- Sc3SeS2 (P-3m1): r²SCAN volume 18.5 Å³ per atom
- K2Ta3Cl9 (P-1), treated as non-magnetic: r²SCAN volume 26.0 Å³ per atom [expt.: K2Ta3Cl9 (C2/m): volume 25.31 Å³/atom (293 K, diffraction)]